Computed values

Rb-site Tl (Tl_Rb) in RbCu₂VS₄ [Ama2, No. 40] (1 of 4 replaced) was studied in mBEEF, where its theoretical maximum gap around the Fermi energy equals 1.344 eV and its theoretical E_gap (HOMO-LUMO) equals 1.344 eV. As measured, undoped RbCu2VS4 (Ama2) has a band gap of 1.45 eV (optical measurement).
Within MGGAC, InBN₂ [I4̄2d, No. 122] is found to have an electron effective mass m* of 0.33 m₀.
cinnabar-type HgSe was studied in HISS, where its theoretical maximum gap around the Fermi energy equals 1.808 eV and its theoretical E_gap (HOMO-LUMO) equals 1.808 eV. Experimentally, HgSe (F-43m) has a band gap of 0.0 eV (zero-gap material).
Within SevenNet-0 (machine-learned potential), Ca₂Mg₃Au₂Ga [Cm, No. 8] is found to have a Hill-averaged shear modulus G_H of 12.73 GPa, a Young's modulus (Voigt–Reuss–Hill average) of 35.02 GPa, a polycrystalline Poisson's ratio ν (Hill average) of 0.375, a v_L (polycrystal) of 3.395 km s⁻¹, a polycrystalline transverse sound velocity of 1.518 km s⁻¹ and a Debye temperature from elastic constants of 178.8 K.
A neutral H interstitial in Hf4SnGe [P4/mcc] (24-atom cell, from the pure elements) was studied in PBEsol, where its E_form equals -1.05 eV.
S-site As (As_S) (4-fold site) in MgMnBi₂S₄Br₂ [C2/m, No. 12] (1 of 12 replaced) was studied in HSE06 (remark: not the ground state), where its theoretical maximum gap around the Fermi energy equals 1.017 eV, its theoretical E_gap (HOMO-LUMO) equals 0.674 eV, its total spin magnetic moment of the cell equals 14 Bohr magnetons and its largest atomic spin magnetic moment equals 4.510 Bohr magnetons.
Within HSE06, TaIr₂RuSi₂ [I4mm, No. 107] is found to have a ΔE_f of -0.81 eV per atom.
Within r2SCAN, K substituting for Li in ilmenite-type LiNbO3 [R-3] (1 in 8) is found to have an a-axis length of 5.273 Å, a c lattice constant of 14.65 Å, an average distance from the dopant site to its 6 nearest neighbors of 2.479 Å and a lattice volume change on a per-atom basis of 5.573 %.